First-principles data

We ran LDA on Al4N3P (space group Pm) (+3% biaxial strain in the (001) plane) and found that its E(ε) − E(0) is 19.64 meV/atom and its average in-plane normal stress (+ tensile, − compressive) is 8.389 GPa.
We ran HSE on GaPO$_4$ (gallium orthophosphate) (space group No. 63) (constrained to the GaVO$_4$ lattice) and found that its calculated minimum vertical band gap is 4.314 eV. As measured, unstrained GaPO4 (P3121) has a band gap of 7.1 eV.
We ran EAM (force field) on Mg$_2$NiAu$_3$ (space group No. 166) and found that its lowest optical phonon frequency at Γ (imaginary shown as negative) is 44.49 cm-1.
When Al$_3$B$_2$As$_5$ (space group No. 44) (+1.5% (100) biaxial strain) is calculated with LMBJ, the calculated band gap E$_g$ is 1.29 eV.
When Al$_3$Ga$_2$Sb$_2$As$_3$ (space group No. 8) is calculated with GGA-PBEsol, the lowest optical phonon frequency at Γ (imaginary shown as negative) is 50.31 cm-1.
We ran LDA on RhCu$_3$ (space group No. 65) and found that its formation energy is 0.05 eV atom⁻¹.
We ran r2SCAN+D3(BJ)-ATM on Zr$_2$Pd$_2$LiAg (space group No. 38) and found that its electronic density of states near the Fermi level (within about 0.2 eV) is 0.441 states/eV per atom.
We ran GGA-PBEsol on ordered Mg$_{0.4}$Zn$_{0.6}$Te (space group No. 44) and found that its formation energy is -0.56 eV atom⁻¹.
We ran r²SCAN on RhCu$_2$Al$_4$ (space group No. 139) and found that its unit-cell edge length a is 5.812 Å, its c-axis length is 5.988 Å, its density is 5.549 g cm⁻³ and its nearest-neighbor distance averaged over all atoms is 2.542 Å.
We ran TM on Ca$_2$TaO$_4$ (space group No. 139) (at 2 GPa) and found that its electronic density of states near the Fermi level (within about 0.2 eV) is 0.370 states/eV per atom.
When ordered Si$_{0.5}$Ge$_{0.375}$Sn$_{0.125}$ (space group No. 8) (-2% (001) biaxial strain) is calculated with HSEsol, the E(ε) − E(0) is 8.589 meV/atom and the average in-plane normal stress (+ tensile, − compressive) is -3.066 GPa.
When In6NP2As3 (space group P3m1) (-2% biaxial strain in the (0001) plane) is calculated with N12, the calculated band gap E$_g$ is 0.00 eV.
We ran PET-OMat-S (machine-learned potential) on Mo$_2$VC (space group No. 194) (remark: without LO-TO splitting) and found that its highest-frequency Γ mode without LO–TO splitting is 637 cm-1.
We ran HSE on β-TaNO (space group P21/c) (+0.8% biaxial strain in the (010) plane) and found that its calculated band gap E$_g$ is 3.13 eV. Experimentally, unstrained TaNO (P21/c) has a band gap of 2.37 eV (powder, optical).
We ran GGA-PBEsol on Rh$_2$Pt (space group No. 71) and found that its electronic density of states near the Fermi level (within about 0.2 eV) is 1.579 states/eV per atom, its ⟨v$_F$⟩ is 4.077 10⁵ m/s, its isotropically averaged Drude plasma energy is 8.906 eV and its ρ × λ (directional average) is 3.406 10⁻¹⁶ Ω m².
We ran r²SCAN on In$_7$Sn$_2$ (space group No. 162) (-0.8% (11$\bar{2}$0) biaxial strain) (remark: without LO-TO splitting) and found that its highest-frequency Γ mode without LO–TO splitting is 105 cm-1.
When ordered SnS$_{1.5}$Te$_{0.5}$ (space group No. 12) is calculated with HSE06+D3(BJ), the formation energy is -0.48 eV atom⁻¹.
When ordered W$_{1.5}$Mo$_{0.5}$Ru (space group No. 65) is calculated with HSE, the lowest optical phonon frequency at Γ (imaginary shown as negative) is -61.82 cm-1.
When Sr$_3$Sc$_2$Cu$_2$O$_5$S$_2$ (space group No. 139) is calculated with GGA-PBEsol, the formation energy is -2.49 eV atom⁻¹.
We ran r²SCAN on LiNbS$_3$ (space group No. 161) and found that its cell volume per atom is 19.5 A^3/atom.
When Ca$_2$TiSnO$_6$ (space group No. 225) is calculated with LDA, the cell volume per atom is 11.8 A^3/atom.
When WPtRh (space group P4/nmm) is calculated with r²SCAN (remark: without LO-TO splitting), the highest-frequency Γ mode without LO–TO splitting is 235 cm-1.
When Cs$_2$Cd$_2$SPo$_2$ (space group No. 12) ([001] axis strained uniaxially by +1%) is calculated with B1WC, the calculated minimum vertical band gap is 1.781 eV.
We ran GGA-PBEsol on ZrTaB$_4$ (space group No. 71) and found that its cell volume per atom is 9.5 A^3/atom.